First-principles data

Task: estimate the SevenNet-l3i5 (machine-learned potential) result for PtCo2Ni [P4/mmm].
Answer: atomic volume 12 Å^3/atom

Task: estimate the DFT (r2SCAN) result for Cd4SnSe5 [I-4] ((001)-plane biaxial strain: +2%).
Answer: atomic volume 31 Å^3/atom

Task: estimate the PET-OMAD-S (machine-learned potential) result for NbSi [Pnma].
Answer: atomic volume 15 Å^3/atom

Task: estimate the BLYP result for CsTlIn2Br4 [P2/m].
Answer: atomic volume 45 Å^3/atom

Q: What does r²SCAN+rVV10 give for MnRhSb [F-43m]?
A: The atomic volume is 19 Å^3/atom.
When it is measured, the volume is 19.34 Å³/atom (diffraction).

Task: estimate the DFT (r2SCAN) result for Rb3ScBr6 [R-3].
Answer: atomic volume 39 Å^3/atom

Q: What does DFT (LDA) give for Ti3HfSi2C6 [P3m1] ((0001)-plane biaxial strain: +1.5%)?
A: The atomic volume is 12 Å^3/atom.

Task: estimate the MACE-MPA-0 (machine-learned potential) result for L10 FeNi [P4/mmm].
Answer: atomic volume 11 Å^3/atom
Experiment gives it a volume of 11.49 Å³/atom (diffraction).

Task: estimate the LDA+SOC result for zinc-blende InP [F-43m] (+1% biaxial strain in the (110) plane).
Answer: atomic volume 25 Å^3/atom
As measured, unstrained InP (F-43m) has a volume of 25.41 Å³/atom (diffraction).

Task: estimate the HSE06+D3(BJ) result for Nb4C2SeSTe2 [Cm].
Answer: atomic volume 17 Å^3/atom

Q: What does DFT (LDA) give for Al2LiTi3 [Cmmm]?
A: The atomic volume is 15 Å^3/atom.

Task: estimate the PBEsol+D3(BJ) result for K2CaZnSTe2 [Cm].
Answer: atomic volume 30 Å^3/atom

Q: What does r²SCAN+D3(BJ) give for TeSe7O18 [R3]?
A: The atomic volume is 13 Å^3/atom.

Task: estimate the hybrid DFT (HSE06) result for ZrNiO3 [R-3] ((10-10)-plane biaxial strain: +0.5%).
Answer: atomic volume 11 Å^3/atom

Task: estimate the EAM (force field) result for MoSi2-type AlAu2.
Answer: atomic volume 17 Å^3/atom

Task: estimate the r²SCAN+D3(BJ) result for α-AuO2F6 (at 1 gigapascals).
Answer: atomic volume 12 Å^3/atom
When AuO2F6 (P-1) at ambient pressure is measured, the volume is 13.06 Å³/atom (diffraction).